YCo5 (P6/mmm): theory against experiment

Lattice constant c
- calculated, DFT-PBE: 3.945 Å
- calculated, DFT-PBEsol: 3.894 Å
- expt.: 3.976 Å (CaCu5 type, powder, 293 K, graphical interpolation, not corrected for refraction, X-ray diffraction)
- expt.: 3.968 Å (CaCu5-type hexagonal, powder, 290 K, neutron diffraction)
- expt.: 3.992 Å

Volume
- calculated, AM05: 13.07 Å³/atom
- calculated, DFT (LDA): 12.79 Å³/atom
- calculated, SevenNet-l3i5 (machine-learned potential): 13.85 Å³/atom
- calculated, DFT-PBE: 13.75 Å³/atom
- calculated, DFT-PBEsol: 13.11 Å³/atom
- calculated, SevenNet-0 (machine-learned potential): 13.85 Å³/atom
- calculated, DFT-r2SCAN: 13.75 Å³/atom
- calculated, MACE-MPA-0 (machine-learned potential): 13.83 Å³/atom
- calculated, PET-OMat-S (machine-learned potential): 13.7 Å³/atom
- expt.: 13.88 Å³/atom (diffraction)

Net moment
- calculated, rev-vdW-DF2: 1.117 μB/atom
- calculated, vdW-DF-C09: 1.093 μB/atom
- calculated, SCAN: 1.296 μB/atom
- calculated, DFT (LDA): 1.093 μB/atom
- calculated, WC: 1.146 μB/atom
- calculated, AM05: 1.135 μB/atom
- calculated, DFT-PBEsol: 1.139 μB/atom
- calculated, DFT-r2SCAN: 1.317 μB/atom
- calculated, LDA (VWN): 1.1 μB/atom
- calculated, revPBE: 1.16 μB/atom
- calculated, DFT-PBE: 1.161 μB/atom
- calculated, RPBE: 1.178 μB/atom
- expt.: 1.333 μB (saturation moment per atom, 4 K, saturation magnetisation)

Lattice constant a
- calculated, DFT-PBEsol: 4.829 Å
- calculated, DFT-PBE: 4.912 Å
- expt.: 4.941 Å

Density
- calculated, DFT-r2SCAN: 7.71 g/cm³
- calculated, DFT-PBEsol: 8.099 g/cm³
- calculated, DFT-PBE: 7.723 g/cm³
- expt.: 7.618 g/cm³ (CaCu5 type, X-ray density)
- expt.: 7.69 g/cm³ (approximate)
- expt.: 7.59 g/cm³ (hexagonal)